{"formula": "CoLuC₂", "sg": "Amm2, #38", "xc": "BLYP", "volume per atom [Å³ per atom]": 12.0}
{"formula": "Ni₂B", "sg": "I4/mcm, #140", "xc": "DFT (r2SCAN)", "volume per atom [Å³ per atom]": 8.5, "experiment": "volume 8.82 Å³/atom (diffraction)"}
{"formula": "cubic Laves phase Al₂Lu", "xc": "DFT (PBEsol)", "volume per atom [Å³ per atom]": 18.8}
{"formula": "CdYCsSe₃", "sg": "Cmcm, #63", "xc": "r2SCANh", "volume per atom [Å³ per atom]": 32.0, "experiment": "volume 30.91 Å³/atom (153 K, diffraction)"}